DFT results

C (carbon) in R-3m by rev-vdW-DF2 => volume 9.0 Å³ per atom [expt.: C (Fd-3m): volume = 5.67 Å³/atom (293 K, diffraction)]
CaEu in P-6m2 by r²SCAN => volume 43.9 Å³ per atom
wurtzite magnesium telluride in P6<sub>3</sub>mc, sulfur replacing tellurium (S<sub>Te</sub>), 1/18 substitution by HSE06 => calculated widest gap near the Fermi level 3.207 eV, calculated gap between filled and empty levels 3.207 eV [expt.: undoped MgTe (β, wurtzite, P63mc): band gap = 3.49 eV (direct)]
TlBiSe<sub>2</sub> (thallium bismuth selenide) in R-3m, neutral missing selenium atom (v<sub>Se</sub>), 28-site supercell by PBEsol => mean outward shift of the defect site's first shell of neighbours -0.083 Å, largest shift of a host atom 0.142 Å
TiW(001) slab in P2<sub>1</sub>/m, 10.3-Å-thick slab by PBE (remark: doubtful: it includes the strain energy of another functional's geometry) => surface energy 2.51 J/m²
ordered Hf0.5Ti0.5AsBr in Pm by HSEsol => calculated band gap 1.59 eV
Si<sub>2</sub>CO<sub>6</sub> in C2, nitrogen replacing carbon (N<sub>C</sub>), 1/4 substitution by LDA => largest spin moment on one atom 0.222 μB
Li4Br3Cl in Pm-3m by PBE => volume 20.0 Å³ per atom
TaNbC in P2/m, neutral missing tantalum atom (v<sub>Ta</sub>), 24-site supercell by PBE => density of states within about 0.4 eV of the Fermi level 0.495 states/eV per atom
ordered Hf<sub>0.5</sub>Zr<sub>0.25</sub>Ti<sub>0.25</sub>S<sub>2</sub> in C2/m, two-dimensional structure, 2-layer by PBE+D3(BJ) => cleavage energy 0.45 J/m²
ZnO in P42/mnm, (100) surface, 5.5 Å film by PBEsol+D3(BJ) => surface energy 1.15 J/m²
ordered Mg<sub>0.5</sub>Zn<sub>0.5</sub>Te(11-20) slab in P3m1, 6.6-Å-thick slab by WC => calculated band gap 2.28 eV
ordered Ge<sub>0.25</sub>Si<sub>0.75</sub>(11-20) slab in R3m, 3.9 Å layer with hydrogen surface passivation by HSE06@PBE => electron affinity 2.60 eV
ordered PbS<sub>0.5</sub>Se<sub>0.5</sub>(110) slab in P2/m, 7.4-Å-thick slab by PET-OMat-S (machine-learned potential) => surface energy 0.33 J/m²
NbIrSi(001) slab in Pnma, 14.5-Å-thick slab by PBEsol => density of states within about 0.2 eV of the Fermi level 0.647 states/eV per atom
Si<sub>2</sub>CGe in R3m by PBE+D3 (remark: doubtful: it includes the strain energy of another functional's geometry) => energy of formation 0.38 eV per atom